Calculations on orthorhombic NbPt2 (Immm) (+2% [010] uniaxial strain) with r2SCAN+SOC yield a volume per atom of 16 Å³/atom. When unstrained NbPt2 (Immm) is measured, the volume is 15.60 Å³/atom (diffraction).
Calculations on monoclinic BiInSb2Te6 (Cm) with HSE06+D3(BJ) yield a calculated smallest valence-to-conduction band gap at the same k-point of 0.907 eV.
Calculations on MgGeZn2O4 (Pmm2) with r2SCAN+rVV10 yield a volume per atom of 13 Å³/atom.
Calculations on rhombohedral ScZnAlO4 (R3m) (-3.6% strain along [0001], no Poisson relaxation) with PBEsol yield a total energy per atom referenced to zero strain of 14.58 meV per atom and a σ (uniaxial, tension positive) of -11.87 GPa.
With HISS, we obtain for tetragonal Hf2MoPd (P4/mmm) a density of states within about 0.2 eV of the Fermi energy of 0.474 states/eV per atom and an average Fermi velocity of 5.581 10⁵ m/s.
Calculations on tetragonal BCl (P4_2/nmc) (1.5 GPa) with r2SCAN+D3(BJ) (remark: without LO-TO splitting) yield a top zone-centre optical mode of 1389 cm-1. In the lab, BCl (P42/nmc) at ambient pressure shows a highest zone-centre phonon of 1302 cm⁻¹ (Raman and infrared spectroscopy).
With rVV10, we obtain for monoclinic InAlCl6 (C2) (-0.5% isotropic strain within the (001) plane) (remark: without LO-TO splitting) a top zone-centre optical mode of 351 cm-1.
Calculations on monoclinic CaFeOTe (P2_1/m) with r2SCAN+rVV10 yield a magnetic moment per atom of 0.0 μ_B/atom.
With HISS, we obtain for monoclinic MnAu4 (C2/m) (remark: not the ground state) a volume per atom of 17 Å³/atom.
With r²SCAN, we obtain for zinc-blende CdS (F-43m) (+2.4% uniaxial strain along [111], other dimensions held) a total energy per atom referenced to zero strain of 4.285 meV per atom and a σ (uniaxial, tension positive) of 2.239 GPa.
With PBEsol, we obtain for tetragonal Ba2RuRhGe2 (P-4m2) (+1% [100] uniaxial strain) a volume per atom of 25 Å³/atom.
With BEEF-vdW, we obtain for tetragonal AgCuHgPbSe4 (I-4) a formation energy of -0.2 eV atom⁻¹.
With r²SCAN, we obtain for monoclinic Sn5GeSi3C (Cm) (1.5 GPa) a volume per atom of 24 Å³/atom.
With HSE06, we obtain for BaCaBiBr (R-3m) a calculated bandgap energy of 2.5 eV.
With HISS, we obtain for trigonal LiIrS2 (P-3m1) a c13 of 40.68 GPa, a c33 of 96.23 GPa, a c44 of 30.59 GPa, a Poisson's ratio ν_H in the Hill approximation of 0.265, an isotropic aggregate V_P of 4.654 km s⁻¹ and a shear sound speed (polycrystalline) of 2.632 km s⁻¹.
Calculations on orthorhombic ZnV2O6 (Amm2) (8 GPa) with HSE06 yield a calculated smallest valence-to-conduction band gap at the same k-point of 3.290 eV. Measurements on ZnV2O6 (C2/m) at ambient pressure find a smallest direct gap of 2.6 eV (powder, diffuse reflectance).
Calculations on tetragonal RuIr (P4/nmm) (same cell size and shape as RuNi) with r²SCAN yield a mean distance to the closest neighbouring atom of 2.541 Å and a mean distance between the iridium site and the 12 closest atoms of 2.588 Å.
With LDA, we obtain for beta-Y2NCl3 (C2/m) a volume per atom of 21 Å³/atom. As measured, Y2NCl3 (C2/m) has a volume of 21.86 Å³/atom (diffraction).
Calculations on triclinic Sn5Pb3O12 (P1) with r²SCAN yield a volume per atom of 15 Å³/atom.
With r²SCAN, we obtain for orthorhombic GeSi3O8 (Cmmm) a volume per atom of 8 Å³/atom.
Calculations on trigonal Cs2Sn2PSb (P3m1) with MS2 yield a volume per atom of 37 Å³/atom.
With r²SCAN, we obtain for orthorhombic TaNbGe (Fmmm) (+2% [001] uniaxial strain) (remark: without LO-TO splitting) a top zone-centre optical mode of 298 cm-1.
With r²SCAN, we obtain for monoclinic AuGeTaO5 (C2/c) a hole effective mass (harmonic mean over directions) of 3.640 m0.
Calculations on orthorhombic BaPbLu4O8 (Amm2) (+3% isotropic strain within the (001) plane) with HSE06 yield a calculated smallest valence-to-conduction band gap at the same k-point of 4.159 eV.